First-principles data

InPa<sub>2</sub>Ge<sub>2</sub> [P4/mbm], spin-restricted by DFT (r2SCAN) -> cell volume per atom 22.3 A^3/atom
NiSr<sub>2</sub>TeO<sub>6</sub> [Fm-3m] by DFT (r2SCAN) -> net magnetization 0.00 μB per atom
AlNd₂O₃N [I4mm] by DFT (r2SCAN) -> E<sub>form</sub> -3.04 eV/atom
PtSeS [P3m1] by hybrid DFT (HSE06) -> computed energy gap 0.53 eV
V<sub>4</sub>O<sub>5</sub> [C2/m] by r2SCAN+U -> cell volume per atom 10.1 A^3/atom
FeNbV2O7 [P-1] by r2SCAN+U -> mass density 5.06 g cm⁻³, energy above the convex hull of competing phases 31 meV/atom
NbBa<sub>2</sub>TlO<sub>6</sub> [Fm-3m] by r2SCANh -> E<sub>form</sub> -2.61 eV/atom
VMnCa<sub>2</sub>O<sub>6</sub> [P2<sub>1</sub>/c] by r2SCAN+U -> cell volume per atom 10.8 A^3/atom
CrRb<sub>2</sub>Cl<sub>5</sub> [P4/mmm] by r2SCAN+U -> E<sub>form</sub> -1.85 eV/atom
Sn<sub>3</sub>Ti<sub>5</sub>Si [P6<sub>3</sub>/mcm] by DFT (r2SCAN) -> E<sub>form</sub> -0.54 eV/atom
alabandite (MnS) by r2SCANh -> cell volume per atom 17.5 A^3/atom [lab value: volume = 17.82 Å³/atom (diffraction)]
IrMgO<sub>3</sub> [R-3] by r2SCAN+rVV10 -> E<sub>form</sub> -1.65 eV/atom
BiAuNa<sub>2</sub> [Cmcm] by hybrid DFT (HSE06) -> computed minimum direct band gap 0.69 eV
Pd<sub>2</sub>ScLi<sub>2</sub>As<sub>2</sub> [R-3m] by DFT (r2SCAN) -> E<sub>form</sub> -0.86 eV/atom
δ-Ni<sub>3</sub>Ta by DFT (PBE) -> cell volume per atom 12.4 A^3/atom [lab value: volume = 12.22 Å³/atom (diffraction)]
Ti3Sn2O8 [R-3m] by hybrid DFT (HSE06) -> computed energy gap 2.24 eV
FeAl(PO4)2 [C2] by r2SCAN+U -> mass density 2.37 g cm⁻³, energy above the convex hull of competing phases 18 meV/atom
CuBa<sub>4</sub>O<sub>6</sub> [I4/mmm] by DFT (r2SCAN) -> cell volume per atom 17.2 A^3/atom
AlBeIr<sub>2</sub> [P4/mmm] by DFT (r2SCAN) -> elastic bulk modulus 261 GPa, shear modulus G 140 GPa, Young's modulus E 356 GPa
YLaS<sub>3</sub> [Cmc2<sub>1</sub>] by r2SCAN+rVV10 -> E<sub>form</sub> -2.38 eV/atom
Pb<sub>3</sub>Zn<sub>3</sub>WO<sub>14</sub>P<sub>2</sub> [P321] by DD-RSH-CAM with spin-orbit coupling -> computed DD-RSH-CAM minimum direct gap minus fundamental gap 0.07 eV
NaPS<sub>3</sub> [Cm] by hybrid DFT (HSE06) -> computed minimum direct band gap 1.05 eV, mass density 2.19 g cm⁻³, energy above the convex hull of competing phases 148 meV/atom
Al<sub>3</sub>Pa [Pm-3m] by linear response in PBEsol -> electron-phonon mass enhancement parameter λ 0.24
Y<sub>2</sub>NaKTe<sub>4</sub> [R-3m] by hybrid DFT (HSE06) -> computed minimum direct band gap 2.99 eV
K2NiF4-type CoK<sub>2</sub>F<sub>4</sub> by r2SCAN+U fit to orders, Monte Carlo -> T_N from exchange constants fitted to spin-configuration energies 57 K [lab value: Néel temperature = 107.85 K (neutron scattering)]
OsPTe [P2<sub>1</sub>/c] by hybrid DFT (HSE06) -> computed minimum direct band gap 2.36 eV
W<sub>3</sub>Lu<sub>2</sub>O<sub>12</sub> [P-4] by DFT (PBE) -> E<sub>form</sub> -2.60 eV/atom
Cr<sub>2</sub>Li<sub>5</sub>O<sub>7</sub> [C2/c] by r2SCAN+U+rVV10 -> E<sub>form</sub> -2.16 eV/atom
VIrAl [P63/mmc] by DFT (PBE) -> cell volume per atom 14.1 A^3/atom
NaHF<sub>2</sub> [R-3m] by diffusion Monte Carlo on cohesion (with LDA's fixed nodes) -> diffusion Monte Carlo cohesive energy 3.71 eV/atom
ThAcPSe<sub>3</sub> [P2<sub>1</sub>/m] by r2SCAN+rVV10 -> mass density 7.83 g cm⁻³, energy above the convex hull of competing phases 47 meV/atom, cohesive energy 5.55 eV/atom
CsTe<sub>2</sub>O<sub>6</sub> [R-3m] by DFT (r2SCAN) -> net magnetization 0.00 μB per atom